Calculated properties

Within r2SCAN, PtSnMoS6 [P3m1] is found to have an electronic DOS in a window of about ±0.2 eV centered on the Fermi energy of 0.172 states/eV per atom.
Within MS-B86bl, Cd4Pt [Ccce] (keeping the PtSn4 lattice) is found to have an electronic DOS in a window of about ±0.2 eV centered on the Fermi energy of 0.382 states/eV per atom.
Within LDA, Heusler AlCo2Ti [Fm-3m] is found to have an electronic DOS in a window of about ±0.2 eV centered on the Fermi energy of 0.780 states/eV per atom, an average vF of 2.469 10⁵ m/s, a spin polarisation in the vicinity of the Fermi level of 19.15 % and a largest atomic spin magnetic moment of 0.312 Bohr magnetons. As measured, AlCo2Ti (Fm-3m) has an ordered moment of 0.35 μB (for Co).
Within PBEsol+SOC, CrB [P63/mmc] is found to have an electronic DOS in a window of about ±0.2 eV centered on the Fermi energy of 0.685 states/eV per atom.
Within r2SCAN+rVV10, CoFeTaTi [F-43m] is found to have an electronic DOS in a window of about ±0.2 eV centered on the Fermi energy of 0.601 states/eV per atom, an average vF of 3.399 10⁵ m/s, a spin polarisation in the vicinity of the Fermi level of 61.53 % and a largest atomic spin magnetic moment of 1.404 Bohr magnetons.
NiCoMn5 [R3m] (-2% isotropic strain within the (0001) plane) was studied in r2SCAN, where its electronic DOS in a window of about ±0.2 eV centered on the Fermi energy equals 1.318 states/eV per atom, its E_strained − E_unstrained equals 17.72 meV per atom and its average in-plane normal stress (+ tensile, − compressive) equals -14.50 GPa.
Mo2SnSe2Te4 [P3m1] was studied in SCAN+rVV10, where its electronic DOS in a window of about ±0.2 eV centered on the Fermi energy equals 0.206 states/eV per atom.
Within PBEsol, HgAsSb [P4/nmm] is found to have an electronic DOS in a window of about ±0.2 eV centered on the Fermi energy of 0.384 states/eV per atom.
Within TASK, Rh3Ti2 [Immm] is found to have an electronic DOS in a window of about ±0.2 eV centered on the Fermi energy of 0.630 states/eV per atom.
ScRhGe [P-62m] (+1.6% uniaxial strain along [11-20]) was studied in r2SCAN+rVV10, where its electronic DOS in a window of about ±0.2 eV centered on the Fermi energy equals 0.378 states/eV per atom, its E_strained − E_unstrained equals 2.551 meV per atom and its uniaxial normal stress (compression negative) equals 3.104 GPa.
Cr2AlN [P63/mmc] was studied in AM05, where its electronic DOS in a window of about ±0.2 eV centered on the Fermi energy equals 1.133 states/eV per atom, its spin polarisation in the vicinity of the Fermi level equals 44.56 % and its largest atomic spin magnetic moment equals 1.288 Bohr magnetons.
Hf2SnSe3Te3 [P3m1] was studied in rev-vdW-DF2 (remark: doubtful: the average over energy may be far from the value at the Fermi level itself, and can even change the other way), where its electronic DOS in a window of about ±0.2 eV centered on the Fermi energy equals 0.316 states/eV per atom.
Within PBEsol, MgRh4CoGa2 [P4/mmm] (+3.6% shear strain between [001] and [110]) is found to have an electronic DOS in a window of about ±0.2 eV centered on the Fermi energy of 0.783 states/eV per atom, a spin polarisation in the vicinity of the Fermi level of -59.63 %, a largest atomic spin magnetic moment of 1.970 Bohr magnetons, an E_strained − E_unstrained of 5.994 meV per atom and a shear stress σs of 4.015 GPa.
Within r2SCAN, AgPt5P [P4/mmm] is found to have an electronic DOS in a window of about ±0.2 eV centered on the Fermi energy of 0.726 states/eV per atom, a G_VRH of 56.98 GPa, a Young's modulus (Voigt–Reuss–Hill average) of 157.5 GPa, a c11 of 283.6 GPa, a c12 of 227.2 GPa and a c13 of 172.1 GPa.
Au2MgCaSi2 [P-3m1] (keeping the CaMgPd2Si2 lattice) was studied in r2SCAN, where its electronic DOS in a window of about ±0.2 eV centered on the Fermi energy equals 0.304 states/eV per atom.
InCa [Pm-3m] was studied in HSE12s+SOC, where its electronic DOS in a window of about ±0.2 eV centered on the Fermi energy equals 0.382 states/eV per atom, its average vF equals 10.87 10⁵ m/s, its G_VRH equals 23.02 GPa, its Young's modulus (Voigt–Reuss–Hill average) equals 56.55 GPa, its c11 equals 49.03 GPa and its c12 equals 27.55 GPa.
W2ZrTaC3 [R3m] was studied in v2-sregTM, where its electronic DOS in a window of about ±0.2 eV centered on the Fermi energy equals 0.421 states/eV per atom.
TaPd7 [Fm-3m] was studied in HSE03, where its electronic DOS in a window of about ±0.2 eV centered on the Fermi energy equals 0.400 states/eV per atom.
Within vdW-DF-C09, Hg4SnS5 [R-3m] is found to have an electronic DOS in a window of about ±0.2 eV centered on the Fermi energy of 0.208 states/eV per atom.
NiCoGe2Si2 [R3m] (+1% isotropic strain within the (0001) plane) was studied in r2SCAN, where its electronic DOS in a window of about ±0.2 eV centered on the Fermi energy equals 0.194 states/eV per atom, its E_strained − E_unstrained equals 2.296 meV per atom and its average in-plane normal stress (+ tensile, − compressive) equals 2.638 GPa.
W2VS6 [Cm] (keeping the TaW2S6 lattice) was studied in r2SCAN+D3(BJ) (remark: doubtful: the average over energy may be far from the value at the Fermi level itself, and can even change the other way), where its electronic DOS in a window of about ±0.2 eV centered on the Fermi energy equals 0.319 states/eV per atom.
Ru5Au [P4/mmm] (on the lattice of Pt5Au) was studied in MS0, where its electronic DOS in a window of about ±0.2 eV centered on the Fermi energy equals 1.155 states/eV per atom.
Within PBEsol, hexagonal SnTi3 (uniaxial strain ε = +1.5% along [0001]) (remark: doubtful: the average over energy may be far from the value at the Fermi level itself, and can even change the other way) is found to have an electronic DOS in a window of about ±0.2 eV centered on the Fermi energy of 1.092 states/eV per atom.
NbTiMoS6 [P3m1] (-2% biaxial strain in the (0001) plane) was studied in r2SCAN+rVV10 (remark: doubtful: the average over energy may be far from the value at the Fermi level itself, and can even change the other way), where its electronic DOS in a window of about ±0.2 eV centered on the Fermi energy equals 0.402 states/eV per atom.
NiAs-type scandium monotelluride [P6_3/mmc] (+2.25% shear, axes [1-100] and [11-20]) was studied in PBEsol, where its electronic DOS in a window of about ±0.2 eV centered on the Fermi energy equals 0.794 states/eV per atom, its E_strained − E_unstrained equals 1.262 meV per atom and its shear stress σs equals 0.714 GPa.
ordered Ta0.4Nb0.6 [I4/mmm] was studied in r2SCAN, where its electronic DOS in a window of about ±0.2 eV centered on the Fermi energy equals 1.419 states/eV per atom, its G_VRH equals 46.37 GPa, its Young's modulus (Voigt–Reuss–Hill average) equals 128.5 GPa, its c11 equals 265.5 GPa, its c12 equals 145.2 GPa and its c13 equals 147.0 GPa.
Within rVV10+SOC, MnMgSTe [P4/mmm] (remark: not the ground state) is found to have an electronic DOS in a window of about ±0.2 eV centered on the Fermi energy of 0.389 states/eV per atom, a largest atomic spin magnetic moment of 3.997 Bohr magnetons and a largest absolute orbital contribution to an atom's magnetic moment of 0.029 Bohr magnetons.
Within LDA, Sn2Y [Cmcm] (+2.4% isotropic strain within the (001) plane) is found to have an electronic DOS in a window of about ±0.2 eV centered on the Fermi energy of 0.461 states/eV per atom, an E_strained − E_unstrained of 10.05 meV per atom and an average in-plane normal stress (+ tensile, − compressive) of 2.553 GPa.
Within TPSS, Sn2AgSe3 [Immm] (+2% isotropic strain within the (001) plane) is found to have an electronic DOS in a window of about ±0.2 eV centered on the Fermi energy of 0.369 states/eV per atom.
FeMnSe2 [P-4m2] (uniaxial strain ε = -1.5% along [001]) was studied in LDA, where its electronic DOS in a window of about ±0.2 eV centered on the Fermi energy equals 0.922 states/eV per atom, its average vF equals 2.329 10⁵ m/s, its spin polarisation in the vicinity of the Fermi level equals 3.28 % and its largest atomic spin magnetic moment equals 1.683 Bohr magnetons.
ordered Al0.5Ga0.5B2 [Immm] was studied in r2SCAN, where its electronic DOS in a window of about ±0.2 eV centered on the Fermi energy equals 0.125 states/eV per atom.
Nb5V3 [P4/mmm] (keeping the V3Mo5 lattice) was studied in PBEsol, where its electronic DOS in a window of about ±0.2 eV centered on the Fermi energy equals 1.449 states/eV per atom.